First-principles data

| Crystal | Symmetry | lab value | Theory | Static dielectric constant |
|---|---|---|---|---|
| Ti3Sn7O20 | Cmmm | - | r2SCANh | 20.7 |
| In2 O6 Sn1 Zn1 | Ibca | - | r2SCANh | 11.3 |
| Pr₂NiMnO₆ double perovskite | - | static permittivity = 23 (dielectric measurement without dispersion) | r2SCAN+U, with HSE06's ε∞ | 18.6 |
| Ag2 Mg1 S4 Si1 | Pc | - | r2SCANh | 7.4 |
| Ba1 Cd1 Ga4 O8 | Imm2 | - | r2SCANh | 11.2 |
| Ca2Ni(OH)6 | P21/c | - | r2SCAN+U, with HSE06's ε∞ | 12.0 |
| stannite Cu2ZnGeS4 | I-42m | - | r2SCANh | 9.2 |
| O13 Ra1 Zr6 | P-1 | - | r2SCANh | 24.5 |
| K3V3O8 | P-3m1 | - | r2SCAN, with HSE06's ε∞ | 10.7 |
| Sn3O4 | P42/mbc | - | r²SCAN | 13.0 |
| Ga1 O9 V3 | C2/m | - | r2SCAN+U | 25.1 |
| Be2 Mg1 Te3 | Cc | - | r2SCANh | 8.1 |
| Gd3 O6 Sc1 | Cmc2₁ | - | r2SCAN, with HSE06's ε∞ | 16.8 |
| Lu1 Na1 O2 | R-3m | - | r2SCANh | 12.9 |
| Pt4SeS3 | P-4m2 | - | r²SCAN | 14.3 |
| Mo2 O11 Te1 Zn3 | C2/m | - | r2SCAN+U | 12.6 |